- GaAlN2 in Cm: r2SCAN calculated band gap 3.6 eV
- tetragonal ordered Mg0.5Cd0.25Zn0.25S in P4mm, #99: r2SCAN calculated band gap 1.1 eV
- monoclinic ordered VTa0.5Nb0.5O4 in C2/m, #12, (100)-plane biaxial strain: +3%, cell clamped out of plane: LDA calculated band gap 0.0 eV
- tetragonal ZrMoSe5 in I4mm, #107: PW91 calculated band gap 0.0 eV
- tetragonal Pb3Sn2Se2Te3 in I4mm, #107: PBE calculated band gap 0.3 eV
- In5GaTe2Se4 in P3m1: HSE06@PBE (remark: doubtful: the gap is so narrow that the bands may be crossed or inverted) calculated band gap 0.1 eV
- tetragonal ordered Ba0.5Sr0.5O10 in P422, #89, +2% [110] uniaxial strain, lateral dimensions fixed: LDA calculated band gap 0.0 eV
- Pb2SSe in P4/mmm: PBEsol (remark: doubtful: the gap is so narrow that the bands may be crossed or inverted) calculated band gap 0.0 eV [measured: PbS0.5Se0.5 (alloy, Fm-3m): band gap = 0.33 eV (300 K)]